Calculated properties

Formula	Symmetry	System	Functional	Remark	Average volume per atom [Å^3/atom]	experimental value
tetragonal PdCsC₂N₂Br	I4/mmm, No. 139	at 2 GPa	DFT-PBEsol	-	22.5	-
BeZn2SeTe2	Imm2	-	DFT-PBEsol	-	24.0	-
C5H14ClN3	P21/c	at 8 GPa	r²SCAN+D3(BJ)	doubtful: the cell isn't fully relaxed	6.5	C5H14ClN3 (P21/c) at ambient pressure: volume = 8.91 Å³/atom (120 K, diffraction)
tetragonal Zr-Rh-Co compound Zr₄RhCo₃	P4/mmm, No. 123	-	DFT-r2SCAN	-	16.3	-
KLiMnO2	C2/m	spins alternating (010) planes	HISS	-	13.5	-
A15 V₃Si	Pm-3n, No. 223	-	DFT-PBEsol	-	12.7	volume = 13.24 Å³/atom (diffraction)
orthorhombic NOCl	Pnma, No. 62	-	r²SCAN+D3(BJ)	-	18.0	-
SnB2TiO6	R-3	-	MACE-MPA-0 (machine-learned potential)	-	11.4	-
trigonal magnesium lanthanum nickel antimonide MgLaNi₂Sb₂	P-3m1, No. 164	-	DFT-r2SCAN	-	20.2	-
Cu2HgSiSSe3	Cm	-	PET-MAD-S 1.6 (machine-learned potential)	-	21.7	-
cubic Sc-Ni-Zn-Al compound ScNiZnAl	F-43m, No. 216	-	mBEEF	-	14.7	-
orthorhombic niobium hafnium tantalum silicide NbHf₂TaSi₄	Pmmm, No. 47	-	DFT-r2SCAN	-	16.5	-